Simulation summary

Task: estimate the B3LYP+SOC result for ordered CuInTe₀.₅Se₀.₅S in P1.
Answer: mean atomic volume 26 A^3/atom

Task: estimate the PET-MAD-S 1.6 (machine-learned potential) result for monoclinic Tl<sub>5</sub>F<sub>3</sub>Br<sub>2</sub> in #12.
Answer: mean atomic volume 29 A^3/atom

Q: What does r2SCAN give for rhombohedral Sr<sub>2</sub>Bi<sub>2</sub>NiTe<sub>2</sub>O<sub>12</sub> in #148?
A: The mean atomic volume is 13 A^3/atom.

Q: What does PBEsol give for trigonal Mg<sub>3</sub>RhPt<sub>2</sub> in #164?
A: The mean atomic volume is 15 A^3/atom.

Task: estimate the PBEsol result for monoclinic Y<sub>2</sub>HfC<sub>3</sub> in #12.
Answer: mean atomic volume 14 A^3/atom

Q: What does PET-MAD-S 1.6 (machine-learned potential) give for monoclinic KC<sub>2</sub>N<sub>2</sub>Br in #12?
A: The mean atomic volume is 25 A^3/atom.

Q: What does PBEsol give for tetragonal MgHfNi<sub>2</sub> in #123?
A: The mean atomic volume is 15 A^3/atom.

Q: What does WC give for cubic Ca<sub>2</sub>RuH<sub>6</sub> in #225?
A: The mean atomic volume is 10 A^3/atom.

Q: What does LDA give for orthorhombic Pd<sub>2</sub>InPb<sub>3</sub> in #42?
A: The mean atomic volume is 22 A^3/atom.

Q: What does MACE-MPA-0 (machine-learned potential) give for Mo2WPt6Cu3 in Cmmm?
A: The mean atomic volume is 15 A^3/atom.

Q: What does r2SCAN+D3(BJ) give for hexagonal Ta<sub>3</sub>TeI<sub>7</sub> in #186?
A: The mean atomic volume is 32 A^3/atom.

Task: estimate the PBEsol result for La2Cu5PdAl in Cm.
Answer: mean atomic volume 17 A^3/atom

Q: What does r2SCAN give for tetragonal TiPt in #123?
A: The mean atomic volume is 15 A^3/atom.
As measured, TiPt (Pm-3m) has a volume of 16.26 Å³/atom (diffraction).

Q: What does SevenNet-0 (machine-learned potential) give for orthorhombic Ca<sub>2</sub>Zn<sub>2</sub>PS<sub>2</sub>Cl in #44?
A: The mean atomic volume is 23 A^3/atom.

Q: What does HSE06+D3 give for monoclinic Mo<sub>2</sub>S<sub>3</sub>Te in #10?
A: The mean atomic volume is 19 A^3/atom.

Q: What does PBEsol give for tetragonal WPtAu in #129?
A: The mean atomic volume is 16 A^3/atom.